First-principles data

Crystal	Symmetry	observed	Theory	Shear modulus [GPa]	Young's modulus [GPa]
C16 Zr2Ni	I4/mcm	Zr2Ni (I4/mcm): Young's modulus = 76.82 GPa (polycrystal, film, nanoindentation)	r²SCAN	18	51
EuPt4Ag	F-43m	-	r²SCAN	68	180
BLiRu	Fddd	-	r²SCAN	38	105
Be$_{2}$Ge$_{2}$Th	P4/nmm	-	r²SCAN	49	127
rubidium dititanate	C2/m	-	r2SCAN+rVV10	35	90
CrVTcO6	P42nm	-	r2SCAN+U	115	298
PbCd2O4	Pbam	-	r2SCAN+rVV10	45	121
Li2(N3)Br	P-4m2	-	GGA-PBE	5.8	16
Ti6PdSb2	P-62m	-	r²SCAN	64	164
vanadium oxyhydroxide	Pmn2$_{1}$	-	r2SCAN+rVV10	92	231
Mo$_{4}$Sb$_{4}$Ta	I4/m	-	r²SCAN	72	180
Co$_{2}$HPTa	Cmcm	-	r²SCAN	97.4	260
Br$_{4}$O$_{4}$PbU$_{2}$	C2/m	-	r2SCAN+rVV10	14	38
B$_{2}$Co$_{3}$Sc	P6/mmm	-	r²SCAN	144	358
Ba$_{2}$O$_{6}$ScW	I4/mmm	-	r2SCAN+U	84.4	216
B$_{3}$Os$_{2}$	P6$_{3}$/mmc	-	r²SCAN	218	544
Li2CaSiO4	I-42m	-	r²SCAN	60	151
Hf3TiO4	P-6m2	-	r²SCAN	158	383
KNi2P	P63/mmc	-	r²SCAN	27	70
Ni4GeSi	Pmc21	-	r²SCAN	58.9	161
LaBC5	C2221	-	r²SCAN	101	253
cobalt oxyhydroxide	R-3m	-	r²SCAN	78	211
As$_{2}$P$_{4}$Pt$_{3}$	Pbca	-	r²SCAN	120	294
AlF$_{6}$In$_{2}$Na	Fm-3m	-	GGA-PBE	11.6	32